Crystal & Symmetry & System & Functional & Remark & ΔE$_{f}$ [eV/atom] & experimental value \\
\hline
beta-Y$_{2}$Si$_{2}$O$_{7}$ & C2/m & - & revPBE & doubtful: it includes the strain energy of another functional's geometry & -3.03 & - \\
Zn$_{6}$K$_{2}$O$_{7}$ & P4$_{2}$/mnm & - & MACE-MPA-0 (machine-learned potential) & - & -1.53 & - \\
tetragonal InAgS$_{2}$ & - & - & PET-OMAD-S (machine-learned potential) & - & -0.43 & - \\
Zr3TaTe8 & P2/m & - & PBE+D3(BJ) & - & -0.75 & - \\
W$_{2}$Se$_{3}$S & Cm & isolated sheet, 1-layer & MACE-MPA-0+D3(BJ) (machine-learned potential) & - & -0.58 & - \\
Zr$_{3}$Hf$_{3}$CN$_{5}$ & P31m & - & GGA-PBEsol & - & -1.75 & - \\
TiHf$_{2}$Se$_{3}$Te$_{3}$ & Cm & - & PBE+D3(BJ) & - & -1.01 & - \\
rock-salt ZrC & - & - & GGA-PBEsol & doubtful: it includes the strain energy of another functional's geometry & -0.93 & formation enthalpy = -184.6 kJ/mol (cubic, NaCl-type) \\
CuAu$_{3}$Pd$_{2}$SbSi$_{3}$ & Pm & - & GGA-PBEsol & - & -0.09 & - \\
SnSiS$_{2}$Se$_{2}$ & Pm & isolated sheet, 1-layer & PBE+D3(BJ) & - & -0.36 & - \\
In2Ga2AlP5 & Imm2 & - & optB88-vdW & doubtful: it includes the strain energy of another functional's geometry & -0.36 & - \\
Ga2BP3 & Cc & - & PET-MAD-S 1.6 (machine-learned potential) & - & -0.40 & - \\
Pb4Te3Se & - & sheet & PET-OMAD-S (machine-learned potential) & - & -0.30 & - \\
BiSb$_{3}$Se$_{6}$ & Cm & - & r2SCAN+D3(BJ) & - & -0.32 & - \\
TiGeSi$_{2}$N$_{4}$O$_{2}$ & P1 & - & GGA-PBE & doubtful: it includes the strain energy of another functional's geometry & -1.36 & - \\
SnNbSeS$_{3}$ & Pm & isolated sheet, 1-layer & PBE+D3(BJ) & - & -0.62 & - \\
NbTaO$_{4}$ & Pmmm & - & SevenNet-0 (machine-learned potential) & - & -2.55 & - \\
Cd$_{4}$MgSSe$_{4}$ & Imm2 & - & PBE+D3 & doubtful: it includes the strain energy of another functional's geometry & -0.77 & - \\
Ca3CTe & Pm-3m & - & GGA-PBE & - & -0.58 & - \\
SnCuO$_{2}$ & P4mm & isolated sheet, 1-layer & rev-vdW-DF2 & - & -0.90 & - \\
Sr4Hf2ZrNbO12 & I4/mmm & - & MACE-MPA-0 (machine-learned potential) & - & -3.33 & - \\
Ni$_{3}$PdSi$_{4}$ & Pm & - & MS2 & doubtful: it includes the strain energy of another functional's geometry & -0.37 & - \\
TaKO$_{3}$ & R$\bar{3}$ & - & GGA-PBE & - & -2.65 & TaKO3 (perovskite, Pm-3m): formation enthalpy = -1408 kJ/mol (powder, calorimetry) \\
Bi2O2S & I4/mmm & - & GGA-PBEsol & - & -1.05 & - \\